Calculated properties

formula	symmetry	case	observed	theory	result
manganese uranium oxide (MnUO4)	Imma	-	density = 7.54 g/cm³ (X-ray density)	r²SCAN+U+rVV10	density ρ 7.73 g/cm³; ΔE vs. competing phases -32 meV per atom
hexagonal Mg3BN3	-	-	-	HSE06	calculated direct gap Eg^dir 2.53 eV
CsTlPbBr6	F-43m	-	-	r2SCAN	cell volume per atom 36 Å³ per atom
TlBaLaCuO5	Aem2	-	-	r2SCAN	formation energy from the elements -2.1 eV atom⁻¹
barium bismuth niobium oxide (Ba2BiNbO6)	R3	no spin	Ba2BiNbO6 (double perovskite, R-3): smallest direct gap = 3.24 eV (film, UV-vis transmission and reflection)	PBE	calculated direct gap Eg^dir 2.34 eV
aluminum vanadium oxide (AlVO3)	R32	-	-	PBE	formation energy from the elements -2.6 eV atom⁻¹
lithium niobium vanadium fluoride (LiNbVF6)	P4_2nm	-	-	r²SCAN+rVV10	calculated direct gap Eg^dir 1.01 eV
sodium strontium copper arsenide (Na2SrCu2As2)	P6_3/mmc	-	-	r2SCAN	calculated Eg 0.0 eV
beryllium aluminum oxide (BeAl2O4)	Pnma	-	band gap = 9.0 eV (approximate value)	HSE06	calculated Eg 8.4 eV
CaIr3Sn4	P4/mmm	no spin	-	r2SCAN	density ρ 10.49 g/cm³; E_coh per atom 4.92 eV atom⁻¹; density of states at the Fermi level 0.49 per eV per atom
intermetallic Fe3NiRhIr3	R3m	-	-	r2SCAN	total magnetic moment per atom 0.3 μ_B/atom
lithium magnesium zinc nitride (Li3Mg2ZnN3)	Imm2	-	-	r2SCAN	high-frequency dielectric constant ε∞ (r2SCAN) 5.00
CrWI2Cl4	P-1	-	-	r²SCAN+U	largest atomic magnetic moment 2.77 μB; spontaneous magnetization 0.00 T; min(E_non-FM) − EFM -70 meV per magnetic atom
titanium iron silicide (TiFe5Si4)	C2/m	-	-	r2SCAN	cell volume per atom 11 Å³ per atom
Fe5O2H2F8	Cm	-	-	a learned potential, which relaxed it where DFT didn't	volume after relaxation with a machine-learning potential only 10.94 Å³ per atom; formation energy (MLIP relaxation, no DFT) -2.103 eV atom⁻¹; energy relative to competing phases after MLIP-only relaxation 32 meV per atom
uranium oxide (UO3)	P2/m	-	UO3 (phase not stated): density = 7.29 g/cm³ (288 to 298 K)	r2SCAN	density ρ 6.40 g/cm³; ΔE vs. competing phases 9 meV per atom; E_coh per atom 6.71 eV atom⁻¹